Calculated properties

According to DFT-PBEsol, Al substituting for In in Y4Zn3In (R-3m) (1 in 4) has a density of electronic states g(E) within roughly 0.4 eV on either side of the Fermi level of 0.817 states/eV per atom.
At the DFT-PBEsol level, Ge$_8$SSe$_6$Te (#1) shows a computed energy separation between the highest filled and lowest empty states of 0.022 eV.
According to DFT-PBEsol, Ga substituting for Sb in La2YSb2 (P4/mbm) (1 in 16) has a substitutional energy of 1.3 eV.
At the DFT (LDA) level, a nanosheet of Ni$_2$NbTe$_2$Se (#11) (N = 2 layers) shows an E$_{vac}$ − E$_F$ of 4.9 eV.
At the DFT-r2SCAN level, a titanium dopant on a scandium site (site 1 of 3) in AlIn$_3$Sc$_3$N$_7$ (#160) (1/9 substitution) shows a unit-cell parameter a of 3.184 Å, a c of 54.45 Å, a mean distance between the dopant and its 6 nearest neighbours of 2.170 Å and a volume change per atom of -0.861 %.
At the MACE-MPA-0 (machine-learned potential) level, neutral oxygen in an interstitial position in ZrScSi (#129) (24-atom supercell, elemental reference states) shows an energy of formation of -4.4 eV.
According to DFT-PBEsol, the (010) facet of InHg$_2$CuSe$_4$ (#8) (10.5 Å thick layer) has a surface energy per unit area of 0.2 J/m^2.
According to r2SCAN+D3(BJ), VSnS2Se2 (P2/m) has a formation energy from the elements of -0.7 eV/atom.
At the DFT-PBEsol level, germanium disulfide (#43) shows a formation energy from the elements of -0.3 eV/atom. When GeS2 (P21/c) is measured, the formation enthalpy is -125 kJ/mol (at 298 K, by fluorine bomb calorimetry).
According to DFT-HSE06, the (100) facet of Pb$_3$SeTe$_2$ (#59) (6.7 Å thick layer) (remark: doubtful: the gap is so narrow that the bands may be crossed or inverted) has a computed energy band gap of 0.1 eV.
According to DFT-HSE06, a hafnium dopant on a zirconium site (14-fold site) in Bi$_2$RuZr$_6$ (#157) (1/18 substitution) has a density of electronic states g(E) within roughly 0.4 eV on either side of the Fermi level of 0.670 states/eV per atom.
At the DFT-r2SCAN level, In3AlAs2Sb2 (R3m) shows a unit-cell parameter a of 4.403 Å and a c of 43.34 Å.
At the MGGAC level, Zr substituting for Nb in NbRuCo4 (F-43m) (1 in 4) shows a density of electronic states g(E) within roughly 0.4 eV on either side of the Fermi level of 0.944 states/eV per atom, a spin polarization near the Fermi level of -48.54 %, a total magnetization of the cell of 30.11 μB and a highest spin moment of any atom of 1.851 μB.
At the DFT-PBEsol level, a neutral indium-on-gallium antisite in Al$_2$Ga$_3$InN$_6$ (#157) (supercell size: 36 atoms) shows a computed largest eigenvalue gap in the neighborhood of the Fermi level of 1.984 eV and a computed energy separation between the highest filled and lowest empty states of 1.984 eV.
According to BLYP, the (100) facet of CoTi$_4$ (#87) (14.0 Å thick layer) (remark: doubtful: it includes the strain energy of another functional's geometry) has a surface energy per unit area of 1.5 J/m^2.
At the r2SCAN+SOC level, a zirconium dopant on a titanium site in Bi$_4$Ti (#15) (1/6 substitution) (remark: doubtful: it includes the strain energy of another functional's geometry) shows a substitutional energy of -0.2 eV.